First-principles data

According to r²SCAN, Al₂Ca₂CuSi₃ (space group P3m1, trigonal) has a theoretical band gap of 0.00 eV.

According to r²SCAN, Mg₂Pd₂₃Ti₃ (space group R3̄m, rhombohedral) has a theoretical band gap of 0.00 eV.

At the r²SCAN level, PdRuTeZn (space group P4̄m2, tetragonal) shows a theoretical band gap of 0.00 eV.

According to PBEsol, Re₄SV₅ (space group Cmcm, orthorhombic) has a theoretical band gap of 0.00 eV.

At the HSE06 level, B₁₂Mg (space group Fm3̄m, cubic) shows a theoretical band gap of 1.05 eV.

At the HSE06 level, Mg₂₃Mo₈O₄₈Ru (space group R3, rhombohedral) shows a theoretical band gap of 2.04 eV.

At the G0W0 with spin-orbit coupling level, Ag2HgGeTe2S2 (space group C2) shows a theoretical band gap of 0.73 eV.

At the HSE06 level, F₆MgPb (space group R3̄, rhombohedral) shows a theoretical band gap of 5.44 eV.

At the HSE06 level, Zn10Ti19O48 (space group P2/m) shows a theoretical band gap of 4.21 eV.

In the lab, K2C3O3N3H (Cmcm) shows an optical gap of 4.94 eV (UV absorption cut-off edge). At the HSE06 level, K₂C₃O₃N₃H (space group Cmcm, orthorhombic) shows a theoretical band gap of 5.89 eV.

At the r²SCAN level, F₂S₂Sr₃ (space group I2₁3, cubic) shows a theoretical band gap of 3.59 eV.

At the r²SCAN level, Fe₃GaPtRh (space group Imm2, orthorhombic) shows a theoretical band gap of 0.00 eV.